DFT results

Ge (space group P43212), +0.5% biaxial strain in the (001) plane
functional: r2SCAN+rVV10
theoretical band gap: 0.71 eV

Hf5Ga2B3 (space group R-3m), on the lattice of Hf5Ga2C3
functional: r2SCAN
theoretical band gap: 0.00 eV

InGa3Al3As7 (space group R3m)
functional: HSE03+SOC
theoretical band gap: 0.91 eV

MnS2 (space group R-3m)
functional: HSE06
theoretical band gap: 0.51 eV
measured: MnS2 (Pa-3): band gap 2.0 eV (approximate value quoted from Zhou et al.)

ScPb2VO6 (space group P4/mmm)
functional: LDA
theoretical band gap: 0.00 eV

Ni7Ag (space group Fm-3m), at the lattice parameters of Cu7Ag
functional: r2SCAN
theoretical band gap: 0.00 eV

Ag6AsPO8 (space group R3), biaxially strained by -4.5% in the (10-10) plane
functional: LC-ωPBE
remark: doubtful: the cells may differ in a second way, such as a distortion that only some of them made, so their differences needn't come from the stated change
theoretical band gap: 7.07 eV

Ta7Ni (space group Pm-3)
functional: PBEsol
theoretical band gap: 0.00 eV

ZrNi5As (space group P4/mmm)
functional: HSE06
theoretical band gap: 0.00 eV

Sc3GaSe3S3 (space group R3), at the lattice parameters of Sc3InSe3S3
functional: PBE0
theoretical band gap: 2.34 eV

Hf4ScGaN2 (space group P-6m2), uniaxial [1-100] strain of +2%
functional: HSE06
theoretical band gap: 0.00 eV

PtCd2Ag2 (space group Cm)
functional: HSEsol
theoretical band gap: 0.00 eV

PbSnCdSe3 (space group I4mm)
functional: HSEsol
theoretical band gap: 0.00 eV

TiCoPtCu (space group Pmmm), at 6 GPa
functional: HSE06
theoretical band gap: 0.00 eV

BaLa2Ir (space group R-3m), biaxially strained by +0.5% in the (0001) plane
functional: HSE06
theoretical band gap: 0.00 eV

HfMnCrO6 (space group P312), at the lattice parameters of TiMnCrO6
functional: PBEsol+DMFT
theoretical band gap: 0.00 eV